Simulation summary

When gallium monosulfide (space group #160) is calculated with PBE0@PBE, the calculated band gap is 2.9 eV. In the lab, GaS (3-layer polytype, R3m) shows a band gap of 2.53 eV (nanostructure, optical).
We ran rSCAN on Mo3ReSe8 (space group #25) (remark: doubtful: it includes the strain energy of another functional's geometry) and found that its enthalpy of formation is -0.6 eV/atom.
We ran PBE0 on BST 50/50 (space group #225) and found that its calculated band gap is 3.9 eV. In the lab, Ba0.5Sr0.5TiO3 (alloy, Pm-3m) shows an optical gap of 3.2 eV (film, spin-coated at 8000 rpm on Si(100), annealed 850 C, reflectance Tauc plot).
We ran r2SCAN on La2Zn17 (space group #166) and found that its unit cell dimension a is 9.024 Å, its lattice constant c is 13.16 Å, its ρ is 7.459 g/cm3 and its ⟨dNN⟩ is 2.638 Å. In experiments on La2Zn17 (R-3m), a = 9.132, c = 13.334 Å (diffraction).
When Ga2AlP3 (space group #156) is calculated with PBE0@PBE, the calculated Eg^dir is 3.508 eV.
We ran PBE+D3(BJ) on GaAlO3 (space group #161) and found that its CBM effective mass is 0.33 m₀.
When CoMnB2 (space group #38) is calculated with SevenNet-l3i5 (machine-learned potential), the enthalpy of formation is -0.4 eV/atom.
When HgZnS2 (space group #156) is calculated with PBEsol, the unit cell dimension a is 3.948 Å, the lattice constant c is 6.579 Å, the ρ is 6.172 g/cm3, the ⟨dNN⟩ is 2.378 Å, the shortest bond length from S to its first coordination sphere is 2.311 Å and the maximum first-shell bond length around sulfur is 2.518 Å.